Simulation summary

| Crystal | Space group | Theory | Result | experiment |
|---|---|---|---|---|
| trigonal F6Li2Zr | - | revPBE+D3 | unit-cell edge length a 5.031 Å; unit-cell parameter c 4.689 Å | a = 4.97, c = 4.66 Å |
| α-KLuO8W2 | - | revPBE+D3 | unit-cell edge length a 10.712 Å; lattice constant b 10.276 Å; unit-cell parameter c 7.552 Å; lattice parameter β 130.91 deg | a = 10.576, b = 10.214, c = 7.487 Å (single crystal, single-crystal X-ray diffraction, on the paper's own axes) |
| L12 Rh3Sc | - | LAK | unit-cell edge length a 3.962 Å | a = 3.903 Å (polycrystal) |
| Na2Mg(CO3)2 | R-3 | r2SCAN | unit-cell edge length a 4.919 Å; unit-cell parameter c 16.216 Å | a = 4.946, c = 16.422 Å (diffraction) |
| Ba4Ga5LiSe12 | P-421c, no. 114 | revPBE+D3 | unit-cell edge length a 13.526 Å; unit-cell parameter c 6.491 Å | a = 13.591, c = 6.515 Å (93 K, diffraction) |
| Br8Nb3 | R-3m, no. 166 | vdW-DF3-opt2 | unit-cell edge length a 7.065 Å; unit-cell parameter c 38.571 Å | a = 7.08, c = 38.975 Å (β) |
| tetragonal Heusler FeRh2Sn | - | HSE06 | unit-cell edge length a 4.153 Å; unit-cell parameter c 6.914 Å | a = 4.15, c = 6.912 Å (tetragonally distorted Heusler, 293 K) |
| B2 AgY | - | HSE06+D3 | unit-cell edge length a 3.569 Å | a = 3.62 Å (CsCl type, 298 K) |
| SrB4O7 | Pmn21 | HSE06+D3 | unit-cell edge length a 10.646 Å; lattice constant b 4.396 Å; unit-cell parameter c 4.205 Å | a = 10.706, b = 4.431, c = 4.237 Å (diffraction, on the paper's own axes) |
| benitoite (BaO9Si3Ti) | - | LDA | unit-cell edge length a 6.557 Å; unit-cell parameter c 9.746 Å | a = 6.61, c = 9.72 Å (benitoite) |
| rhombohedral Cl3CsGe | R3m, no. 160 | r2SCAN-L | unit-cell edge length a 7.664 Å; unit-cell parameter c 9.491 Å | - |
| rock-salt BaS | Fm-3m | LDA | unit-cell edge length a 6.273 Å | a = 6.35 Å (rock salt, 298 K) |
| Cl3Ga | C2/m, no. 12 | rev-vdW-DF2 | unit-cell edge length a 11.938 Å; lattice constant b 6.859 Å; unit-cell parameter c 6.974 Å; lattice parameter β 125.47 deg | - |
| CrOCl | Pmmn | r2SCAN+rVV10 | unit-cell edge length a 3.183 Å; lattice constant b 3.850 Å; unit-cell parameter c 7.702 Å | a = 3.179 Å (on the paper's own axes) |
| In2S6Zn3 | P3m1, no. 156 | r2SCAN | unit-cell edge length a 3.877 Å; unit-cell parameter c 18.250 Å | a = 3.87, c = 18.9 Å (X-ray diffraction) |
| NaO6Si2V | C2/c, no. 15 | r2SCAN | unit-cell edge length a 9.657 Å; lattice constant b 8.700 Å; unit-cell parameter c 5.293 Å; lattice parameter β 106.61 deg | a = 9.634, b = 8.741, c = 5.296 Å (on the paper's own axes) |